[SevenNet-l3i5+D3(BJ) (machine-learned potential)] Ca2ZnO3 (space group Cmc2_1): lowest q = 0 optical phonon frequency ν_opt (minus sign if imaginary) = 119.0 cm-1
[vdW-DF3-opt2] CrB-type SrGe(001) slab, 18.6-Å-thick slab: D(E) averaged from about 0.2 eV below to about 0.2 eV above EF = 0.257 states/eV per atom
[OFR2] W5Al (space group C2/m): D(E) averaged from about 0.4 eV below to about 0.4 eV above EF = 0.528 states/eV per atom
[HSE] ordered AlP0.5As0.5 (space group C2), neutral V(Al) defect (next to 2 As and 2 P), supercell of 36 atoms (remark: doubtful: the cell, or its vacuum, may be too small for this result): calculated widest band gap in the vicinity of the Fermi level = 1.065 eV, calculated occupied-unoccupied gap = 0.778 eV, M_tot per cell = 1 μB, maximum local spin moment = 0.310 μB
[MS1] W2MoReS8 (space group Imm2), neutral Re(W) defect, 24-atom supercell, referenced to the pure elements (remark: doubtful: it includes the strain energy of another functional's geometry): formation energy = 1.8 eV
[AM05] Cs2GeCl4Br2 (space group I4/mmm): calculated electronic band gap = 1.4 eV
[GGA-PBEsol] BaMg2Au2 (space group I4/mmm), Ni(Au) defect, 1/10 substitution: substitutional energy = 1.5 eV
[rev-vdW-DF2] MgScZr2(110) slab (space group P4mm), 6.7-Å-thick slab: work function = 3.6 eV
[HSE] Na3GaI4 (space group I4/mmm), neutral Ga-on-Na antisite (site 1 of 2), 32-atom cell, from the pure elements (remark: doubtful: it includes the strain energy of another functional's geometry): formation energy = 2.1 eV
[PET-MAD-S 1.6+D3(BJ) (machine-learned potential)] Cu3PSe4 (space group I-42m), As(P) defect, 1/4 substitution: substitutional energy = 0.2 eV
[MS-B86bl] hexagonal Ti5Si3, In(Si) defect, 1/12 substitution (remark: doubtful: it includes the strain energy of another functional's geometry): substitutional energy = 2.1 eV
[HISS] Mo2AlC (space group R3m), (11-20) surface, 7.5 Å film (remark: doubtful: it includes the strain energy of another functional's geometry): surface energy γ = 2.7 J m⁻²
[SevenNet-l3i5+D3(BJ) (machine-learned potential)] Rb2MgCl2I2 (space group I4/mmm) (remark: without LO-TO splitting): maximum zone-center phonon frequency (no LO-TO splitting) = 220 cm-1
[rVV10] orthorhombic SiP2 (space group Pnma), two-dimensional (2D) nanosheet, N = 2 layers: CBM depth below vacuum = 4.3 eV
[r²SCAN] VNbO4 (space group Pmma), Hf(V) defect, 1/4 substitution: M_tot per cell = 6.999 μB, maximum local spin moment = 1.451 μB
[vdW-DF2] Ba2AuSe (space group Cmcm), I substituting for Se, 1 in 8: D(E) averaged from about 0.4 eV below to about 0.4 eV above EF = 0.637 states/eV per atom
[GGA-PBEsol] BaOsF6 (space group R-3m): maximum local spin moment = 1.149 μB
[GGA-PBEsol] ordered AlP0.4As0.2Sb0.4(100) slab (space group Imm2), 4.1-Å-thick slab: surface energy γ = 0.6 J m⁻²
[HSE] HfFe5B2 (space group Immm), Cl(B) defect, 25% Cl doping: M_tot per cell = 26.65 μB, maximum local spin moment = 2.990 μB
[r²SCAN] B-Nb2O5: cell parameter a = 12.80 angstrom, b-axis lattice constant = 4.890 angstrom, c lattice constant = 5.576 angstrom, theoretical density = 5.226 g/cm^3, average distance from each atom to its closest neighbor = 1.859 angstrom, lattice parameter β (conventional cell) = 104.6 °; vs lab value: a = 12.73 Å (crystal structure determination, on the paper's own axes), density = 5.29 g/cm³ (B, X-ray)
[r2SCAN+D3(BJ)] ordered PtS1.6Se0.4 (space group P-3m1), P(S) defect (site 1 of 4), 1/24 substitution: calculated occupied-unoccupied gap = 0.000 eV
[mBEEF] Cs2HgF6 (space group Fm-3m) (remark: doubtful: the cells may be in different spin or electronic states, so their differences needn't come from the stated change): D(E) averaged from about 0.2 eV below to about 0.2 eV above EF = 1.119 states/eV per atom
[vdW-DF-C09] BaSr8MgLa2 (space group Imm2): D(E) averaged from about 0.4 eV below to about 0.4 eV above EF = 1.492 states/eV per atom
[HSEsol] ordered Cd0.625Hg0.375Te (space group P-4), S(Te) defect (next to 2 Cd and 2 Hg), 12.5% S doping: calculated widest band gap in the vicinity of the Fermi level = 0.896 eV, calculated occupied-unoccupied gap = 0.896 eV
[HSE] Sr5Ag2In (space group Fmmm): D(E) averaged from about 0.4 eV below to about 0.4 eV above EF = 0.626 states/eV per atom
[HSE12s] gray tin (Sn), Br(Sn) defect, 1/32 substitution: D(E) averaged from about 0.4 eV below to about 0.4 eV above EF = 0.115 states/eV per atom
[GGA-PBEsol] Al5P3AsSb (space group R3m): calculated occupied-unoccupied gap = 0.038 eV
[r²SCAN] Ru2RhCo5 (space group P3m1): D(E) averaged from about 0.4 eV below to about 0.4 eV above EF = 0.983 states/eV per atom, spin polarization P close to the Fermi level = -22.04 %, maximum local spin moment = 1.960 μB
[HSE] Ba4Sr4Ca5 (space group I4/m), (101) surface, 16.5 Å film (remark: doubtful: it includes the strain energy of another functional's geometry): surface energy γ = 0.4 J m⁻²
[r2SCAN+SOC] HfNbSn(001) slab (space group I4/mmm), 15.2-Å-thick slab: D(E) averaged from about 0.2 eV below to about 0.2 eV above EF = 0.400 states/eV per atom
[r²SCAN] Fe5Ga3 (space group Cmmm), Ru substituting for Fe (site 1 of 3), 5% Ru: D(E) averaged from about 0.4 eV below to about 0.4 eV above EF = 0.504 states/eV per atom, spin polarization P close to the Fermi level = -32.60 %, M_tot per cell = 50.93 μB, maximum local spin moment = 2.821 μB
[MACE-MPA-0 (machine-learned potential)] Sc4Hf3TaN8 (space group R-3m), S(N) defect (next to 3 Hf and 3 Sc), 1/16 substitution: substitutional energy = 2.2 eV